According to PET-OMat-S (machine-learned potential), orthorhombic ordered Hf$_{0.25}$Zr$_{0.75}$O$_2$ in No. 21 has a bulk modulus of 175 GPa. At the SevenNet-l3i5+D3(BJ) (machine-learned potential) level, Ga4Te2SeS in P3m1 shows a bulk modulus of 26 GPa. At the GFN1-xTB (tight binding) level, Al2PAs in R3m shows a bulk modulus of 68 GPa. According to MACE-MPA-0 (machine-learned potential), rhombohedral CuAl$_4$ in No. 166 has a bulk modulus of 86 GPa. According to PBE, orthorhombic ordered Sn$_{0.25}$Ge$_{0.5}$Si$_{0.25}$O$_2$ in No. 47 has a bulk modulus of 205 GPa. At the r2SCAN level, tetragonal AuPS$_4$ in No. 82 shows a bulk modulus of 26 GPa. At the PET-MAD-S 1.6 (machine-learned potential) level, rhombohedral ScTiCN in No. 160 shows a bulk modulus of 220 GPa. According to r2SCAN, Fe3Ge in Pm-3m has a bulk modulus of 161 GPa. At the MACE-MPA-0 (machine-learned potential) level, Cd4SbB3O10 in Cm shows a bulk modulus of 78 GPa. At the PET-MAD-S 1.6 (machine-learned potential) level, hexagonal Pd$_2$In in No. 194 shows a bulk modulus of 130 GPa. At the PET-OMat-S (machine-learned potential) level, B2 VRu in No. 221 shows a bulk modulus of 227 GPa. According to MACE-MPA-0 (machine-learned potential), orthorhombic Co$_2$PtNi in No. 65 has a bulk modulus of 221 GPa. According to EAM (force field), Co3Ag in P-6m2 has a bulk modulus of 155 GPa. At the PET-OMAD-S (machine-learned potential) level, trigonal Ta$_4$WNbC$_6$ in No. 156 shows a bulk modulus of 309 GPa. At the optB88-vdW level, tetragonal In$_2$AlPSb$_2$ in No. 119 shows a bulk modulus of 46 GPa. According to PET-OMat-S (machine-learned potential), tetragonal Mn$_2$GaAl$_2$Si in No. 99 has a bulk modulus of 121 GPa. According to PBEsol, In2PAs in P-4m2 has a bulk modulus of 60 GPa. Experiment gives MgSiO3 (akimotoite) a bulk modulus of 212 GPa (adiabatic). According to MACE-MPA-0+D3(BJ) (machine-learned potential), rhombohedral magnesium metasilicate (MgSiO$_3$) in No. 155 has a bulk modulus of 215 GPa. According to PET-MAD-S 1.6+D3(BJ) (machine-learned potential), Ga5Al3Te8 in P3m1 has a bulk modulus of 25 GPa. In the lab, Ba0.5Ca0.5CO3 (barytocalcite, monoclinic, P21/m) shows a bulk modulus of 57 GPa (single crystal, 300 K, high-pressure single-crystal and powder XRD). According to PBEsol, rhombohedral ordered Ba$_{0.5}$Ca$_{0.5}$CO$_3$ in No. 166 has a bulk modulus of 65 GPa. At the PET-OMAD-S (machine-learned potential) level, orthorhombic ordered Al$_{0.75}$Ga$_{0.25}$Sb$_{0.5}$As$_{0.5}$ in No. 42 shows a bulk modulus of 57 GPa. At the SevenNet-l3i5+D3(BJ) (machine-learned potential) level, monoclinic ordered Ga$_{0.625}$Al$_{0.375}$P$_{0.5}$As$_{0.5}$ in No. 8 shows a bulk modulus of 76 GPa. Measurements on HfN (Fm-3m) find a bulk modulus of 260 GPa. According to PBEsol, rock-salt HfN in Fm-3m has a bulk modulus of 293 GPa. According to PBE, cubic platinum dialuminide (PtAl$_2$) in No. 225 (fixed PtIn$_2$ cell) has a bulk modulus of 29 GPa.